Calculated properties

At the PBEsol level, L12 Co$_3$Ta (Pm$\bar{3}$m) shows a V/N of 12 Å³ per atom. Experimentally, Co3Ta (Pm-3m) has a volume of 12.36 Å³/atom (diffraction).

According to PBE, indium gallium oxide (InGaO$_3$) (Pna2$_1$) has a V/N of 11 Å³ per atom. As measured, InGaO3 (P63/mmc) has a volume of 11.42 Å³/atom (diffraction).

According to PBEsol, GaAlIn2O6 (R3) has a V/N of 11 Å³ per atom.

At the PBEsol level, Hg2STe (Pmn21) shows a V/N of 30 Å³ per atom.

According to PBEsol, Sn$_4$Se$_7$S (P1) has a V/N of 30 Å³ per atom.

At the PBE level, tin germanide (Sn$_2$Ge$_3$) (C2/m) shows a V/N of 29 Å³ per atom.

At the SevenNet-l3i5+D3(BJ) (machine-learned potential) level, bismuth oxyselenide (Bi$_2$O$_2$Se) (I4/mmm) shows a V/N of 18 Å³ per atom. In experiments on it, the volume is 18.49 Å³/atom (diffraction).

At the PBEsol level, zirconium vanadium nitride (Zr$_2$VN$_3$) (P$\bar{3}$m1) (remark: doubtful) shows a V/N of 11 Å³ per atom.

According to PBEsol, titanium tantalum oxide (TiTaO$_4$) (I4$_1$md) has a V/N of 11 Å³ per atom.

At the PBE+rVV10L level, Ca2HfRuO6 (I4/m) shows a V/N of 12 Å³ per atom.

At the PBE level, scandium indium nitride (ScIn$_3$N$_4$) (Pm$\bar{3}$m) shows a V/N of 13 Å³ per atom.

According to revTPSS, B1 zirconium(III) nitride has a V/N of 12 Å³ per atom. When it is measured, the volume is 11.99 Å³/atom (diffraction).